r2SCAN+rVV10 predicts that γ′-Ni$_{3}$Al has a longitudinal sound velocity of 6.70 km/s, a transverse sound velocity v$_{t}$ of 3.67 km/s and a characteristic Debye temperature Θ of 540 K. Experimentally, Ni3Al (Pm-3m) has a Debye temperature of 462 K (from elastic constants, from measured elastic moduli).
rev-vdW-DF2 gives 2H-MoSe$_{2}$ a bulk modulus K of 49 GPa. Experiment gives it a bulk modulus of 45.7 GPa (2H, high-pressure X-ray diffraction).
PBE0 predicts that EuGe2-type SrGe$_{2}$ has an enthalpy of formation of -0.52 eV/atom.
PBE0 gives Ba3InS4Cl (I4/mcm) a volume per atom of 28.3 Å³/atom. When it is measured, the volume is 27.93 Å³/atom (296 K, diffraction).
MS2 gives Na2ZnSn2S6 (Fdd2) an a-axis length of 13.085 Å, a unit-cell edge length b of 23.640 Å and a unit-cell edge length c of 7.322 Å. When it is measured, a = 12.951, b = 23.58, c = 7.285 Å (293 K, diffraction, on the paper's own axes).
r²SCAN predicts that Li(H2SeO3)(HSeO3) (Pc) has a volume per atom of 10.8 Å³/atom. In the lab, Li(H2SeO3)(HSeO3) (Pc) shows a volume of 10.77 Å³/atom (diffraction).
revPBE+D3 gives AuSe (C2/m) an enthalpy of formation of -0.01 eV/atom. As measured, it has a formation enthalpy of -7.95 kJ/mol (powder, 298.15 K, Knudsen effusion vapour pressure).
PBE+D3 predicts that Tl4Ta2S11 (P-1) (remark: D3 may have made this false) has a volume per atom of 26.4 Å³/atom. Experimentally, it has a volume of 25.74 Å³/atom (diffraction).
HSE06 predicts that orthorhombic CaCl$_{2}$ (Pnnm) has a calculated VBM–CBM gap of 6.85 eV. Measurements on it find a band gap of 10.5 eV (single crystal, XPS and quantum yield).
optB86b-vdW predicts that L12 ZrRh$_{3}$ has an a-axis length of 3.929 Å. Experimentally, it has a = 3.928 Å (Cu3Au-type, zirconium-rich end of homogeneity range).
r2SCAN+D4 predicts that NiPS$_{3}$ (C2/m) has an enthalpy of formation of -0.43 eV/atom.
r²SCAN gives Y$_{3}$Ga$_{5}$O$_{12}$ (Ia$\bar{3}$d) a static dielectric constant of 12.5. In experiments on it, the static permittivity is 11.56 (microwave dielectric ceramic).
B3LYP predicts that EuTiO3 (Pm-3m) has a calculated VBM–CBM gap of 0.83 eV.
r²SCAN gives rhombohedral PrAlO$_{3}$ an elastic stiffness c33 of 430 GPa, an elastic stiffness c44 of 129 GPa and an elastic stiffness c66 of 117 GPa.
rVV10 predicts that fluorite-type AuGa$_{2}$ has an aggregate shear modulus of 13.4 GPa, a polycrystalline Young's modulus E of 37.4 GPa, an isotropic Poisson's ratio of 0.394, an elastic stiffness c11 of 70.9 GPa, an elastic stiffness c12 of 53.1 GPa and an elastic stiffness c13 of 53.1 GPa.
PBE gives CaCuP$_{2}$O$_{7}$ (P2$_{1}$/c) a static dielectric constant of 9.2. In experiments on it, the static permittivity is 9.8 (monoclinic, ceramic, LCR meter).
r²SCAN predicts that Ba$_{2}$BiInS$_{5}$ (Cmc2$_{1}$) has an enthalpy of formation of -1.50 eV/atom.
HSE06 predicts that chalcopyrite CuAlS2 (I-42d) (on the r2SCAN structure) has a calculated VBM–CBM gap of 3.16 eV. In the lab, it shows a band gap of 3.5 eV (chalcopyrite).
HSE06 gives Dy$_{3}$Ga$_{5}$O$_{12}$ (Ia$\bar{3}$d) a static dielectric constant of 12.7. In experiments on it, the static permittivity is 12.15 (ceramic, at 14.6 GHz).
SCAN predicts that A15 Nb$_{3}$Ge (Pm$\bar{3}$n) has a net spin moment of 0.00 μ_B/atom.
optB88-vdW predicts that RhSi (P2$_{1}$/c) has an enthalpy of formation of -0.68 eV/atom. Measurements on RhSi (P213) find a formation enthalpy of -122.17 kJ/mol.
LAK gives MnP-type PtGe a volume per atom of 17.1 Å³/atom. Experimentally, it has a volume of 16.14 Å³/atom (diffraction).
r2SCAN0 gives double perovskite Sr$_{2}$YTaO$_{6}$ an ε$_{inf}$ of 3.68.
optB86b-vdW gives orthorhombic SiSe$_{2}$ (Ibam) an enthalpy of formation of -0.38 eV/atom. Experimentally, SiSe2 (Ibam) has a formation enthalpy of -180 kJ/mol (298 K, thermochemical tables).
HSE06 gives RbSb (P2$_{1}$2$_{1}$2$_{1}$) an enthalpy of formation of -0.49 eV/atom. Experiment gives it a formation enthalpy of -100 kJ/mol (298.15 K, National Bureau of Standards selected value).
BEEF-vdW predicts that hcp Gd (P63/mmc) has a volume per atom of 33.7 Å³/atom. Experimentally, it has a volume of 33.10 Å³/atom (diffraction).
revPBE+D3 gives elpasolite Cs$_{2}$AgBiBr$_{6}$ a bulk modulus K of 22 GPa. When it is measured, the bulk modulus is 27.3 GPa.
G0W0 from r2SCAN gives villiaumite (NaF) (using the r²SCAN-relaxed structure) a calculated smallest direct gap of 11.80 eV. Measurements on NaF (Fm-3m) find a band gap of 11.0 eV.
PBE gives cubic Sc2O3 (Ia-3) a calculated VBM–CBM gap of 3.87 eV. In experiments on it, the optical gap is 5.65 eV (polycrystal, Tauc analysis of the UV absorption edge).
AM05 predicts that Be$_{2}$C (Fm$\bar{3}$m) has an aggregate shear modulus of 237 GPa, a polycrystalline Young's modulus E of 513 GPa, an isotropic Poisson's ratio of 0.0835, an elastic stiffness c11 of 577 GPa, an elastic stiffness c12 of 19.2 GPa and an elastic stiffness c13 of 19.2 GPa. Experimentally, it has a Young's modulus of 313.81 GPa (293 K) and a Poisson's ratio of 0.1 (ceramic, 298 K, hot pressed, 92% dense, 90-96% pure).
r²SCAN gives rocksalt EuS (remark: the same as its TO mode, since it is a metal in this method) a zone-center LO phonon frequency of 196 cm-1. When it is measured, the zone-centre LO phonon is 278 cm⁻¹ (cubic, 2 K, IR measurement).
r²SCAN gives YAG (Y$_{3}$Al$_{5}$O$_{12}$) (Ia$\bar{3}$d) (geometry: r2SCAN-rVV10) (remark: of the electrons alone, at long wavelengths) an index of refraction of 1.84 and an optical birefringence of 0.000. Experiment gives it a refractive index of 1.8 (at 2300 nm).